## zirconium orthosilicate in #216, -1.5% (110) biaxial strain
DFT (r2SCAN) results
volume: 23.1 A^3/atom
expt.: unstrained ZrSiO4 (I41/amd): volume = 10.88 Å³/atom (diffraction)